Compound & Symmetry & System & Method & Remark & Result & experiment \\
\hline
Be2PbGeAs4 & I-4 & - & r2SCAN meta-GGA & - & lattice thermal conductivity in its best direction at 300 K by the Boltzmann equation in r2SCAN 20.68 W/(m K) & - \\
Ac6IrO12 & R-3 & - & r2SCAN meta-GGA & - & density 8.67 g/cm³; energy above competing phases 9 meV/atom; cohesive energy 6.33 eV/atom & - \\
GaBiTeO$_{6}$ & #149 & - & PBEsol, of the electrons alone, at long wavelengths & - & refractive index 2.284; birefringence 0.012 & - \\
lithium barium aluminum germanide (LiBa$_{2}$AlGe$_{2}$) & #72 & - & r2SCAN+rVV10, Reuss's bound at 300 K & - & Reuss bulk modulus at 300 K by r2SCAN 32.7 GPa & - \\
chalcopyrite GaAs$_{0.5}$P$_{0.5}$ & - & - & r2SCAN meta-GGA & - & calculated band gap 1.65 eV & GaAs0.5P0.5 (alloy, F-43m): band gap 2.0 eV (300 K) \\
radium zirconium oxide (RaZrO$_{3}$) & #221 & - & r2SCAN meta-GGA & - & formation energy -3.52 eV per atom & - \\
Zn$_{4}$TeSe$_{2}$S & #121 & - & HSE06 hybrid DFT & - & calculated band gap 2.33 eV & - \\
ScNbPd$_{2}$Sn$_{2}$ intermetallic & #160 & - & r2SCAN meta-GGA & - & shear modulus 57 GPa; Young's modulus 148 GPa & - \\
calcium osmium nitride (Ca$_{4}$OsN$_{4}$) & #2 & - & r2SCAN meta-GGA & - & formation energy -0.78 eV per atom & - \\
triclinic WCuO$_{4}$ & - & - & r2SCAN+U & without LO-TO splitting & highest zone-center phonon frequency 906 cm⁻¹ & highest zone-centre phonon 905.9 cm⁻¹ (single crystal, Raman scattering) \\
LiSiB & #216 & - & r2SCAN meta-GGA & - & electronic permittivity by r2SCAN 10.70 & - \\
Nb$_{3}$Bi intermetallic & #223 & - & HSE06 with spin-orbit coupling & - & separation of the Weyl points nearest the Fermi level by HSE06 0.00 Å⁻¹; log10 of the conduction electrons per cm³ at 300 K by HSE06 20.7 & - \\
ScRh$_{4}$In$_{3}$ intermetallic & #139 & (100) face & r2SCAN+rVV10 & - & surface energy 1.71 J/m² & - \\
barium scandium oxide (Ba$_{3}$Sc$_{2}$O$_{6}$) & #139 & - & strained cells' levels (r2SCAN, without spin-orbit coupling) & - & holes' deformation potential 2.7 eV & - \\
indium gallium telluride (InGa$_{2}$Te$_{3}$) & #12 & - & r2SCAN meta-GGA & - & density 5.18 g/cm³; energy above competing phases 18 meV/atom; cohesive energy 2.92 eV/atom & - \\
rubidium palladium selenide (RbPd$_{2}$Se$_{3}$) & #164 & - & r2SCAN meta-GGA & - & shear modulus 12 GPa; Young's modulus 30 GPa & - \\
AlZnSbTe & #160 & - & r2SCAN with independent particles and HSE06's gap, at long wavelengths & - & long-wave birefringence by independent particles 0.033; long-wave refractive index by independent particles 2.93 & - \\
ordered Mg$_{0.25}$Zn$_{0.75}$O & #31 & - & HSE06 hybrid DFT & - & calculated band gap 3.19 eV & Mg0.25Zn0.75O (alloy, P63mc): band gap 3.83 eV (film, optical absorption) \\
hafnium copper antimonide (Hf$_{5}$CuSb$_{3}$) & #193 & (11$\bar{2}$0) face & r2SCAN meta-GGA & - & surface energy 1.44 J/m² & - \\
Ti$_{2}$VMo$_{2}$ intermetallic & #166 & - & r2SCAN+rVV10 & - & density 7.36 g/cm³; energy above competing phases 40 meV/atom; cohesive energy 5.42 eV/atom; states at Fermi level 1.10 per eV per atom & - \\
YMg$_{4}$Pd intermetallic & #51 & - & r2SCAN meta-GGA & - & resistivity at 300 K of a square wire 8 nm wide in r2SCAN, with any correction for spin-orbit coupling 27.6 μΩ cm; Drude lifetime of the electrons at 300 K in r2SCAN, with any correction for spin-orbit coupling 13.4 fs; phonon-limited resistivity at 77 K by Ziman's formula in r2SCAN, with any correction for spin-orbit coupling 4.02 μΩ cm; plasma energy in r2SCAN, with any correction for spin-orbit coupling 3.99 eV; rise of the phonon-limited resistivity with temperature at 300 K in r2SCAN, with any correction for spin-orbit coupling 0.358 % per K; ratio of the highest to the lowest resistivity by direction in r2SCAN, with any correction for spin-orbit coupling 2.36 & - \\
thallium barium oxide (Tl$_{2}$BaO$_{2}$) & #166 & - & r2SCAN+rVV10 & - & bulk modulus 38 GPa & - \\
Cu3Au-type Cu$_{3}$Pt & - & - & r2SCAN meta-GGA & - & volume 12.5 Å³ per atom & - \\
Si$_{3}$As$_{4}$ & #215 & - & r2SCANh & - & calculated band gap 1.10 eV & - \\
aluminum tin sulfide (Al$_{2}$Sn$_{2}$S$_{5}$) & #33 & - & r2SCAN meta-GGA & - & formation energy -0.93 eV per atom & - \\
Sc3PbO & Pm-3m & - & r2SCAN+rVV10 & - & volume 17.6 Å³ per atom & - \\
HgAg$_{2}$GeTeS$_{3}$ & #8 & - & r2SCAN+rVV10 & - & bulk modulus 49 GPa & - \\
BiLiSiO$_{4}$ & #62 & - & HSE06 hybrid DFT & - & volume 12.6 Å³ per atom & - \\
HfIn intermetallic & #123 & - & r2SCAN meta-GGA & - & net magnetic moment 0.00 μB per atom & - \\
SnCu$_{2}$Te$_{2}$S & #44 & - & r2SCAN meta-GGA & - & bulk modulus 58 GPa & - \\
PbSiO$_{3}$ & #13 & - & r2SCAN0, of the electrons alone, at long wavelengths & - & birefringence 0.015; refractive index 1.843 & size of the birefringence 0.021 (alamosite, single crystal, at 589 nm), refractive index 1.968 (alamosite, at 589 nm, greatest principal value) \\
HfPt3 & Pmmn & - & r2SCAN meta-GGA & - & formation energy -1.06 eV per atom & HfPt3 (P63/mmc): formation enthalpy -513 kJ/mol (298 K) \\